Computed values

Task: estimate the r2SCAN result for D022 TaPd$_{3}$.
Answer: heat of formation -0.49 eV atom⁻¹
As measured, it has a formation enthalpy of -144.4 kJ/mol (direct synthesis calorimetry at 1473 K).

Q: What does rev-vdW-DF2 give for VTi3C2N2 in P4/mmm (remark: doubtful: it includes the strain energy of another functional's geometry)?
A: The heat of formation is -1.37 eV atom⁻¹.